rhombohedral Ca1 Cr1 La2 O6 in R-3, no. 148 by DFT (PBEsol) → cell parameter a 5.783 angstrom, lattice parameter c 13.39 angstrom, mass density 5.985 g/cm³, avg. NN distance r<sub>NN</sub> 2.039 angstrom
LuSc3Ga2Al2O12 in R3, +2.4% uniaxial strain along [0001] by DFT (PBE) (remark: without LO-TO splitting) → highest Γ-point phonon frequency 677 1/cm
hexagonal diamond Si in P6<sub>3</sub>/mmc, no. 194 by B3PW91 → calculated energy band gap 1.60 eV; vs experiment: band gap 1.2 eV (4-layer polytype, optical transmission)
Mo1 Re1 S2 Se2, sheet, isotropic in-plane strain of +0.8% by PET-OMat-S (machine-learned potential) → strain energy per atom 1.263 meV/atom, average in-plane stress σ<sub>2D</sub> (+ tensile, − compressive) 0.820 N/m